Comparing methods with experiment: band gap

wurtz-stannite AgCd2GaSe4
- calculated, r²SCAN: 0.99 eV
- calculated, r2SCAN+D4: 1.02 eV
- calculated, DFT-LDA: 0.29 eV
- calculated, GW (G₀W₀@r2SCAN): 1.67 eV
- calculated, DSH: 1.95 eV
- calculated, GGA-PBEsol: 0.41 eV
- calculated, HSE: 1.52 eV
- calculated, TM: 0.73 eV
- expt.: 1.7 eV (293 K, optical absorption edge)

Ce6Si4S17 (P-1)
- calculated, HSE: 3.60 eV
- calculated, PBE0, on the r2SCAN structure: 4.31 eV
- calculated, r2SCAN+D4: 0.57 eV
- calculated, DFT-LDA: 0.00 eV
- calculated, r²SCAN: 0.58 eV
- calculated, RPBE: 0.12 eV
- calculated, GGA-PBE: 0.12 eV
- calculated, GGA-PBEsol: 0.00 eV
- expt.: 2.56 eV (triclinic)

Ag2Mo3Te3O16 (C2)
- calculated, SG4: 1.90 eV
- calculated, GW (G₀W₀@r2SCAN): 3.52 eV
- calculated, HSE: 3.30 eV
- calculated, GGA-PBEsol: 1.58 eV
- calculated, r²SCAN: 2.18 eV
- calculated, DFT-LDA: 1.72 eV
- calculated, DD-RSH-CAM+SOC: 4.34 eV
- expt.: 2.85 eV

benzene I (C6H6)
- calculated, MN12-SX: 5.22 eV
- calculated, rVV10: 4.20 eV
- calculated, DFT-LDA: 4.27 eV
- calculated, HSE06+D3(BJ): 5.47 eV
- calculated, HSE: 5.37 eV
- calculated, r2SCAN+D3(BJ): 4.65 eV
- calculated, MVS: 4.98 eV
- calculated, r2SCAN+rVV10: 4.61 eV
- expt.: 8.0 eV (upper end of the quoted range of measured gaps)
- expt.: 7.6 eV (lower end of the quoted range of measured gaps)
- expt.: 4.7 eV (optical gap, lowest singlet exciton)

CaFe4Sb12 (Im-3)
- calculated, GGA-PBEsol: 0.00 eV
- calculated, WC: 0.00 eV
- calculated, r²SCAN: 0.00 eV
- calculated, GGA-PBE: 0.00 eV
- calculated, RPBE: 0.00 eV
- expt.: 0 eV (filled skutterudite, a metal, no gap)

Al2Se3 (Cc)
- calculated, GGA-PBE: 1.81 eV
- calculated, PBE0: 3.60 eV
- calculated, GW (G₀W₀@PBE): 3.17 eV
- calculated, vdW-DF-cx: 1.98 eV
- calculated, r²SCAN: 2.52 eV
- calculated, GW (G₀W₀@r2SCAN): 3.55 eV
- calculated, r2SCAN+rVV10: 2.52 eV
- calculated, DFT-LDA: 1.72 eV
- expt.: 3.1 eV (α, monoclinic)

Tl2Hg3Te4 (C2/c)
- calculated, LC-ωPBE, on the r2SCAN+rVV10 structure: 5.46 eV
- calculated, GGA-PBE: 0.78 eV
- calculated, PBE0: 2.15 eV
- calculated, r²SCAN: 1.14 eV
- calculated, GGA-PBEsol: 0.41 eV
- calculated, DFT-LDA: 0.36 eV
- calculated, mBJ: 1.14 eV
- calculated, PBE0, on the r2SCAN+rVV10 structure: 1.91 eV
- expt.: 0.9 eV (optical gap, at an unstated temperature)

LaNiSi (I41md)
- calculated, GGA-PBE: 0.00 eV
- calculated, OFR2: 0.00 eV
- calculated, HSE: 0.00 eV
- calculated, WC: 0.00 eV
- calculated, DFT-LDA: 0.00 eV
- calculated, RPBE: 0.00 eV
- calculated, GGA-PBEsol: 0.00 eV
- calculated, r²SCAN: 0.00 eV
- expt.: 0 eV (a metal, no gap)

Ca2InN (Cmcm)
- calculated, DFT-LDA: 0.00 eV
- calculated, GGA-PBE: 0.00 eV
- calculated, rev-vdW-DF2: 0.00 eV
- calculated, HSE: 0.00 eV
- calculated, GGA-PBEsol: 0.00 eV
- calculated, r²SCAN: 0.00 eV
- calculated, vdW-DF-cx: 0.00 eV
- calculated, r2SCAN+rVV10: 0.00 eV
- expt.: 0 eV (a metal, no gap)

calcite-type InBO3 (R-3c)
- calculated, PBE0: 5.46 eV
- calculated, GGA-PBE: 2.63 eV
- calculated, TPSS: 3.03 eV
- calculated, DFT-LDA: 2.80 eV
- calculated, HSE: 4.71 eV
- calculated, r²SCAN: 3.58 eV
- calculated, mBJ: 4.94 eV
- calculated, GW (G₀W₀@r2SCAN): 5.56 eV
- expt.: 5.3 eV (calcite type, powder)

Y4Si2O7S3 (I41/amd)
- calculated, r²SCAN: 2.97 eV
- calculated, HSE: 3.53 eV
- expt.: 3.6 eV (approximate)

Ba2Si5N8 (Pmn21)
- calculated, GW (G₀W₀@r2SCAN): 4.69 eV
- calculated, HSE: 4.13 eV
- calculated, DD-r2SCANH with spin-orbit coupling: 4.86 eV
- calculated, r²SCAN: 3.34 eV
- calculated, evGW0: 4.85 eV
- calculated, r2SCAN+rVV10: 3.27 eV
- calculated, an optimally tuned hybrid with spin-orbit coupling: 4.67 eV
- calculated, DD-RSH-CAM with spin-orbit coupling: 4.90 eV
- expt.: 4.43 eV (orthorhombic, powder, diffuse reflection spectroscopy)